Computed values

NaAlSi (P4/nmm) was studied in PBEsol, where its lattice constant a equals 4.106 Å, its c-axis length equals 7.300 Å, its calculated density equals 2.106 g/cm3 and its mean nearest-neighbor separation equals 2.744 Å. Measurements on it find a = 4.119, c = 7.362 Å (polycrystal). NaLi2H3 (P-3m1) (ε_[11-20] = +1%, uniaxial) was studied in PBEsol, where its lattice constant a equals 3.030 Å, its c-axis length equals 7.422 Å, its calculated density equals 1.116 g/cm3, its mean nearest-neighbor separation equals 2.104 Å, its distance from lithium to the closest atom in its first coordination shell equals 2.067 Å and its d_max from Li to its first coordination shell equals 2.093 Å. SnZnS2 (P-6m2) was studied in rev-vdW-DF2, where its lattice constant a equals 3.835 Å, its c-axis length equals 17.18 Å, its calculated density equals 3.769 g/cm3 and its mean nearest-neighbor separation equals 2.439 Å. Within PBEsol, ilmenite-type manganese metastannate (ε_[1-100] = +0.75%, uniaxial) is found to have a lattice constant a of 5.384 Å, a c-axis length of 14.40 Å, a calculated density of 6.141 g/cm3, a mean nearest-neighbor separation of 2.061 Å, a distance from tin to the closest atom in its first coordination shell of 2.050 Å and a d_max from Sn to its first coordination shell of 2.136 Å. Experiment gives unstrained MnSnO3 (R-3) a = 5.359, c = 14.505 Å (diffraction). ordered SnSe0.5Te0.5 (R-3m) was studied in PBEsol, where its lattice constant a equals 4.332 Å, its c-axis length equals 21.12 Å, its calculated density equals 6.444 g/cm3 and its mean nearest-neighbor separation equals 3.025 Å. CoAuGe2 (Pmn2_1) was studied in PBE, where its lattice constant a equals 3.641 Å, its b-axis length equals 5.736 Å, its c-axis length equals 6.147 Å, its calculated density equals 10.38 g/cm3, its mean nearest-neighbor separation equals 2.448 Å and its distance from gold to the closest atom in its first coordination shell equals 2.480 Å. Within PBE, TiSi2O6 (C222) is found to have a lattice constant a of 5.200 Å, a b-axis length of 9.513 Å, a c-axis length of 5.874 Å, a calculated density of 2.286 g/cm3, a mean nearest-neighbor separation of 1.658 Å and a distance from titanium to the closest atom in its first coordination shell of 1.815 Å. Within PBEsol, TiCo2Al2 (I4mm) is found to have a lattice constant a of 2.805 Å, a c-axis length of 15.81 Å, a calculated density of 5.863 g/cm3, a mean nearest-neighbor separation of 2.464 Å, a distance from titanium to the closest atom in its first coordination shell of 2.508 Å and a d_max from Ti to its first coordination shell of 3.009 Å. Within PBE+D3(BJ), Sb4SeTe5 (R-3m) is found to have a lattice constant a of 4.231 Å, a c-axis length of 59.12 Å, a calculated density of 6.545 g/cm3, a mean nearest-neighbor separation of 3.011 Å, a distance from tellurium to the closest atom in its first coordination shell of 2.995 Å and a d_max from Te to its first coordination shell of 3.145 Å. rock-salt LuSe (Fm-3m) was studied in PBE, where its lattice constant a equals 5.631 Å, its calculated density equals 9.447 g/cm3 and its mean nearest-neighbor separation equals 2.815 Å. Experiment gives LuSe (Fm-3m) a = 5.572 Å (NaCl type, 298 K). Within r2SCAN, ZrW2N3 (I4/mmm) is found to have a lattice constant a of 3.118 Å, a c-axis length of 13.23 Å, a calculated density of 12.94 g/cm3 and a mean nearest-neighbor separation of 2.139 Å. Within PBE, Mn2PI (Cm) is found to have a lattice constant a of 6.683 Å, a b-axis length of 3.830 Å, a c-axis length of 6.735 Å, a calculated density of 5.438 g/cm3, a mean nearest-neighbor separation of 2.530 Å and a lattice parameter β (conventional cell) of 108.5 degrees. Within PBE, Nd2Fe3MnGe4 (P-4m2) is found to have a lattice constant a of 4.069 Å and a c-axis length of 10.40 Å. Within PBE, ordered HfSn0.5Si0.5O4 (Cmm2) ((010) in-plane biaxial strain of -1.5%) is found to have a lattice constant a of 6.516 Å, a b-axis length of 6.706 Å, a c-axis length of 6.126 Å, a calculated density of 7.838 g/cm3, a mean nearest-neighbor separation of 1.920 Å and a distance from oxygen to the closest atom in its first coordination shell of 1.800 Å. scheelite-type NaO4I (I4_1/a) ((001) in-plane biaxial strain of -3%) was studied in PBE, where its lattice constant a equals 5.270 Å, its c-axis length equals 12.59 Å, its calculated density equals 4.063 g/cm3, its mean nearest-neighbor separation equals 1.912 Å, its distance from sodium to the closest atom in its first coordination shell equals 2.471 Å and its d_max from Na to its first coordination shell equals 2.695 Å. As measured, unstrained NaO4I (H0_4 type, I41/a) has a = 5.33, c = 11.95 Å. As measured, unstrained NaO4I (scheelite type, I41/a) has a density of 4.174 g/cm³ (single crystal, X-ray density, X-ray diffraction). Within PBE+U, Na4VFe3O8 (C2/m) is found to have a lattice constant a of 11.40 Å, a b-axis length of 6.133 Å, a c-axis length of 5.289 Å and a lattice parameter β (conventional cell) of 107.9 degrees. Within PBE, ordered In0.6Ga0.4N (R3m) is found to have a lattice constant a of 3.429 Å, a c-axis length of 42.24 Å, a calculated density of 6.417 g/cm3 and a mean nearest-neighbor separation of 2.048 Å. PtAl4 (Ccce) was studied in PBEsol, where its lattice constant a equals 5.452 Å, its b-axis length equals 11.54 Å, its c-axis length equals 5.531 Å, its calculated density equals 5.786 g/cm3 and its mean nearest-neighbor separation equals 2.537 Å. Within r2SCAN, ordered Hf0.5Ti0.5O2 (Pmmm) ((001) in-plane biaxial strain of -1%) is found to have a lattice constant a of 3.067 Å, a b-axis length of 6.583 Å, a c-axis length of 6.710 Å, a calculated density of 7.117 g/cm3, a mean nearest-neighbor separation of 1.988 Å and a distance from titanium to the closest atom in its first coordination shell of 1.940 Å. In experiments on unstrained Hf0.5Ti0.5O2 (Pbcn), the density is 7.21 g/cm³. Within PBE, Nb3Sb (Pm-3n) is found to have a lattice constant a of 5.285 Å, a calculated density of 9.011 g/cm3, a mean nearest-neighbor separation of 2.720 Å, a distance from niobium to the closest atom in its first coordination shell of 2.642 Å and a d_max from Nb to its first coordination shell of 3.236 Å. As measured, it has a = 5.26 Å (powder) and a density of 9.126 g/cm³ (β-W). Ba3Sn2As4 (P2_1/c) was studied in LDA, where its lattice constant a equals 7.965 Å, its b-axis length equals 19.57 Å, its c-axis length equals 7.864 Å, its calculated density equals 5.551 g/cm3, its mean nearest-neighbor separation equals 2.822 Å and its lattice parameter β (conventional cell) equals 112.1 degrees. In experiments on it, a = 8.066, b = 19.861, c = 7.931 Å (X-ray diffraction, on the paper's own axes). Within r2SCAN, A15 trivanadium silicide (Pm-3n) is found to have a lattice constant a of 4.682 Å, a calculated density of 5.853 g/cm3 and a mean nearest-neighbor separation of 2.410 Å. Measurements on it find a = 4.712 Å and a density of 5.7 g/cm³ (A15). Within PBEsol, sederholmite (nickel selenide) ((0001) in-plane biaxial strain of -2%) is found to have a lattice constant a of 3.579 Å, a c-axis length of 5.217 Å, a calculated density of 7.898 g/cm3, a mean nearest-neighbor separation of 2.444 Å, a distance from selenium to the closest atom in its first coordination shell of 2.444 Å and a d_max from Se to its first coordination shell of 2.444 Å. When unstrained NiSe (NiAs type, P63/mmc) is measured, a = 3.66, c = 5.36 Å. When unstrained NiSe (hexagonal, P63/mmc) is measured, the density is 7.2 g/cm³ (298 K). Al7P2As5 (R3m) ((0001) in-plane biaxial strain of -1%) was studied in PBE, where its lattice constant a equals 3.968 Å, its c-axis length equals 69.04 Å, its calculated density equals 3.310 g/cm3, its mean nearest-neighbor separation equals 2.426 Å, its distance from phosphorus to the closest atom in its first coordination shell equals 2.386 Å and its d_max from P to its first coordination shell equals 2.413 Å.